{"formula": "LuNi5", "sg": "P6/mmm", "xc": "DFT-PBE", "volume [Å3/atom]": 13, "experiment": "volume = 13.39 Å³/atom (diffraction)"}